Computed values

crystal	symmetry	system	theory	computed E_g [eV]	measured
ceria (CeO2)	Fm-3m	+2% uniaxial strain along [111], other dimensions held	optB88-vdW	1.2	unstrained CeO2 (fluorite, Fm-3m): band gap 3.25 eV (powder, diffuse reflectance)
RuSe2 (ruthenium diselenide)	Pnnm	on the lattice of FeSe2	PBE	0.7	unstrained RuSe2 (Pa-3): optical gap 1.0 eV (300 K, direct)
B2 YAg	-	-	PBEsol	0.0	band gap 0 eV (B2 (CsCl type), a metal, no gap)
Al2PAs	P-4m2	+4.5% biaxial strain in the (001) plane	HSEsol	1.6	-
wurtzite boron phosphide	-	-	HSE06	1.8	BP (F-43m): band gap 2.0 eV (300 K)
fluorite TiO2	Fm-3m	-	PBEsol	1.1	TiO2 (phase not stated): band gap 3.0 eV (298 K)
Nb2Zr2CN	P4mm	on the lattice of Nb2W2CN	r2SCAN	0.0	-
dolomite-type CdMgC2O6	-	-	HSE06@PBE	5.7	-